Formula	Space group	Case	Functional	Remark	Result	measured
Zr2VN3	C2/m	-	HISS	-	volume 11.3 Å³/atom	-
InAl3P4	Pmm2	-	GFN1-xTB (tight binding)	-	volume 22.7 Å³/atom	-
SrCaAu2Zn	Imm2	-1% axial strain in the [001] direction	DFT (r2SCAN)	-	density of states within about 0.2 eV of the Fermi level 0.415 states/eV per atom; energy relative to the unstrained cell 0.475 meV/atom; uniaxial stress, positive in tension -0.597 GPa	-
Ag2HfCl2Br4	C2/m	-	hybrid DFT (HSE06)	-	calculated band gap 3.14 eV	-
Ti3Sb	Pm-3m	-	rev-vdW-DF2	-	energy of formation -0.35 eV/atom	-
BaScSb	P4/nmm	-	DFT-PBEsol	-	volume 31.8 Å³/atom	-
Y2Ag4GaSi3	Amm2	-	DFT (LDA)	doubtful: it includes the strain energy of another functional's geometry	energy of formation -0.48 eV/atom	-
AlLaPtAu	R3m	-	DFT-PBEsol	-	volume 21.2 Å³/atom	-
In3Ga2P2Sb3	R3m	-0.5% axial strain in the [0001] direction	DFT (r2SCAN)	-	mean transverse strain 0.118 %	-
Mg3NbIr4	P4/mmm	-	RPA@r2SCAN	-	energy of formation -0.51 eV/atom	-
NbCu5	Cmmm	-	DFT (LDA)	doubtful: it includes the strain energy of another functional's geometry	energy of formation 0.13 eV/atom	-
TaPt2	Immm	-	DFT-PBEsol	-	volume 15.6 Å³/atom	TaPt2 (Cmcm): volume 15.90 Å³/atom (diffraction)